Simulation summary

With evGW0@r2SCAN, we obtain for ScPO4 in P21/c (on the lattice of ScSbO4) a calculated smallest direct gap of 4.519 eV.
With PBEsol, we obtain for Ba2HfTaO6 in P4/mmm an elastic constant C33 of 360.8 GPa, an elastic constant C44 of 77.08 GPa, a Poisson's ratio (Hill average) of 0.276, a longitudinal speed of sound in a polycrystal of 5.952 km/s, a transverse speed of sound in a polycrystal of 3.310 km/s and an elastic Debye temperature of 456.2 K.
With PET-OMat-S (machine-learned potential), we obtain for YRuIrSi2 in I-4m2 a lowest optical phonon at the zone centre (negative if imaginary) of 130.2 cm⁻¹.
Calculations on CsCa2TaO5 in Immm with r2SCAN+D3(BJ)-ATM (remark: doubtful) yield a hole mass (harmonic mean over directions) of 1.826 m_e.
With PET-OMAD-S (machine-learned potential), we obtain for LaCuAl5 in P4/mmm an elastic constant C44 of 33.12 GPa, a Poisson's ratio (Hill average) of 0.290, a longitudinal speed of sound in a polycrystal of 5.386 km/s, a transverse speed of sound in a polycrystal of 2.929 km/s and an elastic Debye temperature of 367.0 K.
With mBEEF, we obtain for tetragonal perovskite PbTiO3 (+2% uniaxial strain along [100]) a calculated band gap of 2.41 eV.
Calculations on Ga6Sb3SeS2 in C2/m with r2SCAN (remark: doubtful: the cell and its end members may not have kept one structure) yield an energy of mixing from Ga2SbSe and Ga2SbS in the R-3m structure of 1.375 meV/atom.
With PBEsol, we obtain for Sr3PbO4 in Amm2 (+4.5% biaxial strain in the (100) plane, other dimensions held) a calculated band gap of 2.02 eV.
Calculations on NiAs-type ScTe in P63/mmc with PBEsol yield a lowest optical phonon at the zone centre (negative if imaginary) of 119.6 cm⁻¹.
Calculations on CaCuAl4Ge2 in R-3m with PBEsol yield a formation energy of -0.33 eV/atom.
With PBEsol, we obtain for hexagonal Fe3Sn (+1% uniaxial strain along [1-100]) a volume of 13.2 Å³/atom. In the lab, unstrained Fe3Sn (P63/mmc) shows a volume of 13.98 Å³/atom (diffraction).
With PBEsol, we obtain for HgInPSe in R3m a volume of 27.0 Å³/atom.